Calculated properties

| Formula | Symmetry | Method | Remark | Magnetic moment [μB/atom] | experiment |
|---|---|---|---|---|---|
| SrHgTl2 | Cmcm | DFT-r2SCAN | - | 0.00 | - |
| Na3MoF6 | P21/c | r2SCAN+U | the magnetic order is undecided | 0.30 | - |
| CaBePH | P63mc | DFT-r2SCAN | - | 0.00 | - |
| FeNi2P2 | P3m1 | DFT-r2SCAN | - | 0.00 | - |
| phosphoryl nitride | Ima2 | DFT-HSE06 | - | 0.00 | - |
| TiAl2 | I4/mmm | DFT-r2SCAN | - | 0.00 | - |
| La2SiCl2 | R-3m | r2SCAN+D4 | - | 0.00 | - |
| lithium tetrahydrogallate | P-43m | r2SCAN+rVV10 | - | 0.00 | - |
| alpha-NaFeO2 | R-3m | r2SCAN+U | - | 0.00 | saturation moment per atom = 1.25 μB (in a saturating field, pulsed-field magnetization to 25 T) |
| Zr5Os | C2/m | DFT-r2SCAN | - | 0.00 | - |
| CsInF3 | Fm-3m | r2SCAN+rVV10 | - | 0.00 | - |
| Cu2MgGeSe4 | Pc | r2SCAN+rVV10 | - | 0.00 | - |